Calculated properties

According to DFT (PBEsol), cubic Mg3NSb (Pm-3m) has a cell volume per atom of 16 Å^3/atom.

According to DFT (LDA), triclinic Sc2AsPS8 (P1) has a ΔEf of -1.0 eV per atom.

According to hybrid DFT (HSE06), CdHgZn2S4 (P-42m) (+3.6% shear strain between [110] and [001]) has a calculated energy band gap of 2.0 eV.

At the SevenNet-l3i5 (machine-learned potential) level, Ag3SO4F (P-43m) (-2% uniaxial strain along [110]) shows a cell volume per atom of 15 Å^3/atom.

According to HSE12+SOC, tetragonal LuMo5 (P4/mmm) (+1% strain along the [100] axis, no transverse cell relaxation) has a calculated energy band gap of 0.0 eV.

At the DFT (r2SCAN) level, triclinic CaCl4 (P-1) shows a hole conductivity effective mass (directional harmonic mean) of 1.847 m_e.

According to hybrid DFT (HSE06), orthorhombic LiFeF4 (Cmmm) has a largest atomic spin magnetic moment of 4.224 Bohr magnetons.

At the HLE17 level, Au2Al2Se3S (Pm) shows a calculated smallest valence-to-conduction band gap at the same k-point of 2.766 eV.

According to DFT (PBEsol), cubic Sc3GaO (Pm-3m) (lattice parameters set to Sc3FeO values) has a lowest optical-branch frequency at the BZ center (negative for an imaginary mode) of 153.8 cm^-1.

At the DFT (PBEsol) level, Ge3Si2C (P3m1) (+1.6% biaxial strain in the (11-20) plane) shows an average DOS within approximately ±0.2 eV of the Fermi level of 0.098 states/eV per atom, an energy difference ΔE with respect to the unstrained lattice of 5.787 meV/atom and an average in-plane stress (tensile positive) of 3.128 GPa.

At the DD-RSH-CAM+SOC level, corundum-type In2O3 (R-3c) ((11-20) biaxial strain, ε = +0.75%) shows a calculated smallest valence-to-conduction band gap at the same k-point of 3.704 eV. Measurements on unstrained In2O3 (Ia-3) find a band gap of 2.7 eV.

According to DFT (r2SCAN), rhombohedral AgGaSe2 (R-3m) has a crystallographic density Dx of 6.856 g/cm^3, an average nearest-neighbor distance of 2.680 Å, a cell parameter a of 3.774 Å, a length of lattice vector c of 19.77 Å and an avg. NN distance at the Ga site (6 neighbors) of 2.624 Å. Measurements on AgGaSe2 (chalcopyrite, I-42d) find a density of 5.84 g/cm³ (X-ray).

At the mBEEF level, tetragonal PbTiO3 ([100] axis strained uniaxially by -2%) shows a cell volume per atom of 14 Å^3/atom. Experiment gives unstrained PbTiO3 (P4mm) a volume of 12.68 Å³/atom (298 K, diffraction).

At the DFT (PBEsol) level, tetragonal CaAuZn2Si (I4mm) shows an average DOS within approximately ±0.2 eV of the Fermi level of 0.314 states/eV per atom.

At the PET-MAD-S 1.6 (machine-learned potential) level, Co2RhNi3Mg6 (Immm) (+2% biaxial strain in the (001) plane, other dimensions held) shows a lowest optical-branch frequency at the BZ center (negative for an imaginary mode) of 61.26 cm^-1.

At the DFT (LDA) level, orthorhombic HgSnSe (Cmme) shows a cell volume per atom of 25 Å^3/atom.